B27 TiSi(1 0 0) surface, thickness t = 16.3 Å; PBE; average distance from each atom to its closest neighbor 2.473 Å; extent of the slab's atomic coordinates along the surface normal 14.69 Å; min. internuclear distance 2.382 Å
1T-CrTe2 (space group P-3m1), sheet, 1 layer; LDA; magnetization M 0.81 μ_B/atom
Mo3Sb7 (space group Im-3m), Ge substituting for Sb (7-fold site), 1 in 28; MACE-MPA-0 (machine-learned potential); energy of substitution 0.13 eV
InLiOTe (space group Pmm2), Sn at the In position, on 1 of 8 sublattice sites; PBE; near-Fermi-level density of states (DOS, window half-width ≈ 0.4 eV) 0.174 states/eV per atom
H2CdO2, freestanding sheet; PBEsol; EA 2.09 eV
ordered W0.25Mo0.75Te2 (space group Pm); LDA; mean atomic volume 24.6 Å^3/atom
3R-MoSe2 (space group R3m), sheet, 1 layer; rev-vdW-DF2; EA 4.03 eV
ordered Si0.5Ge0.5C (space group P4/mmm); PBEsol; near-Fermi-level density of states (DOS, window half-width ≈ 0.2 eV) 0.346 states/eV per atom; average band velocity magnitude at EF 5.405 10⁵ m/s
stishovite (SiO2), neutral Si-site vacancy, 48-atom supercell, O-rich conditions; rev-vdW-DF2 (remark: doubtful: it includes the strain energy of another functional's geometry); E_f 5.68 eV
hcp Co(0001) surface (space group P63/mmc), thickness t = 10.1 Å; LDA; magnetization M 1.59 μ_B/atom
InAl2N3 (space group Cm), neutral N vacancy (site 1 of 6), 36-atom cell, from the pure elements; WC (remark: doubtful: it includes the strain energy of another functional's geometry); E_f 3.05 eV
FeNi(11-20) surface (space group R-3m), thickness t = 8.8 Å; PBE; near-Fermi-level density of states (DOS, window half-width ≈ 0.2 eV) 1.024 states/eV per atom; spin polarization around the Fermi energy -70.65 %; highest spin moment of any atom 2.979 μB
B20 MnSi (space group P213), (001) surface, 4.5 Å film; LDA (remark: doubtful: it includes the strain energy of another functional's geometry); γ_surf 2.72 J/m²
ScGe2SbS5 (space group P3m1), freestanding sheet, 1L; LDA (remark: doubtful); ionisation energy 6.70 eV
CoPtO2(11-20) surface (space group R-3m), thickness t = 5.6 Å; PBEsol; workfunction 4.87 eV
orthorhombic Ni3Ta; PBE; cell parameter a 4.251 Å; lattice parameter b 5.115 Å; unit-cell parameter c 4.553 Å; crystal density 11.98 g/cc; average distance from each atom to its closest neighbor 2.537 Å; min. internuclear distance 2.529 Å; vs observed: a = 4.24, b = 5.1, c = 4.52 Å (diffraction, on the paper's own axes)
Ni2LuYSb2 (space group P-4m2); LDA (remark: doubtful: the gap is so narrow that the bands may be inverted); electron effective mass m* 0.71 m0
chalcopyrite CuInSe2 (space group I-42d), Ti substituting for In, 25% Ti; PBEsol; calculated energy separation between the highest filled and lowest empty states 0.000 eV
ordered Ga0.6Al0.4P0.8As0.2(11-20) surface (space group R3m), thickness t = 5.9 Å; PBE; ionisation energy 5.47 eV
α-Al2O3, P at the O position, on 1 of 24 sublattice sites; PBE; cell parameter a 4.893 Å; unit-cell parameter c 13.33 Å; average of the 4 shortest interatomic distances from the doping site 2.209 Å; atomic volume change ΔΩ/Ω0 5.013 %
half-Heusler MnNiSb(1 1 0) surface, thickness t = 10.4 Å; PBE (remark: doubtful: the average over energy may be far from the value at the Fermi level itself, and can even change the other way); spin polarization around the Fermi energy 70.97 %
Ge3C (space group P3m1), neutral C-site vacancy, calculated in a cell of 36 atoms; PBEsol; mean outward NN displacement Δr around the defect -0.244 Å; largest atomic shift in the host crystal 1.505 Å
Si2N2O (space group Cmc21), neutral N vacancy, 30-atom cell; PBE+D4; total spin moment ms of the cell 1 μB; highest spin moment of any atom 0.442 μB
TaNbC2 (space group P-6m2), Ti substituting for Nb, 1 in 8; PET-OMat-S (machine-learned potential); energy of substitution -0.76 eV
ordered PtGe0.5Si0.5 (space group P21/m); PET-OMAD-S (machine-learned potential); bulk modulus K 171 GPa
Al3P2As(0 1 0) surface (space group Imm2), thickness t = 5.9 Å; TPSS; EA 5.15 eV
ordered GaTe0.75S0.25 (space group P3m1), Fe at the Ga position (site 1 of 4), (0001)-oriented, in-plane biaxial strain of -2%, 1 of 16 sites doped; LDA (remark: doubtful: the moment doesn't fit the electron count, so bands are partly filled on this k-mesh); total spin moment ms of the cell 4.08 μB; highest spin moment of any atom 3.373 μB
ordered LiCl0.75Br0.25(11-20) surface (space group R-3m), thickness t = 9.3 Å; PBE; ionisation energy 6.35 eV
NbMoSe4 (space group P-6m2), W at the Mo position, on 1 of 4 sublattice sites; rev-vdW-DF2; energy of substitution 0.38 eV
rock-salt VC (space group Fm-3m), (001) surface, 10.3 Å film; PET-OMat-S (machine-learned potential); γ_surf 1.01 J/m²; vs observed: VC (Fm-3m): mean surface energy = 1.35 J/m²
NiO (space group Fm-3m); PET-OMat-S (machine-learned potential) (remark: not the ground state); mean atomic volume 9.4 Å^3/atom; vs observed: volume = 9.11 Å³/atom (diffraction)
OsSi (space group R3), Ir substituting for Os (site 2 of 2), under +1% of biaxial strain in the (111) plane, 25% Ir; PBEsol; cell parameter a 6.774 Å; unit-cell parameter c 8.237 Å; average of the 4 shortest interatomic distances from the doping site 2.424 Å; atomic volume change ΔΩ/Ω0 0.618 %